DFT results

crystal; space group; functional; remark; result; measured
bismuth tellurium chloride (BiTeCl); P3m1; r²SCAN+D4; -; ΔEf -0.71 eV atom⁻¹; BiTeCl (P63mc): formation enthalpy -165.2 kJ/mol (298 K, from decomposition vapour pressure data)
CsNdNb2O7; P4/mmm; HSE; 4f levels left out; computed minimum direct band gap 3.33 eV; -
Tl3InBr6; P21/c; r²SCAN+rVV10; -; ΔEf -0.97 eV atom⁻¹; -
VB3; R-3m; GGA-PBE; -; "mass density 4.43 g/cc; energy above the convex hull of competing phases 54 meV atom⁻¹; cohesive energy Ec 6.54 eV atom⁻¹; DOS at EF 0.14 per eV per atom"; -
LaCuZnP2; P21/c; GGA-PBE; -; magnetic moment 0.00 Bohr magnetons per atom; -
PbHSBr; C2/m; r²SCAN+rVV10; -; magnetic moment 0.00 Bohr magnetons per atom; -
ScAl(SH)2S2; P1; G0W0@r²SCAN, before the exciton; -; computed G₀W₀ quasiparticle gap (excitonic effects neglected) 4.43 eV; -
matlockite-type praseodymium oxide chloride; -; HSE; 4f levels left out; computed minimum direct band gap 5.97 eV; -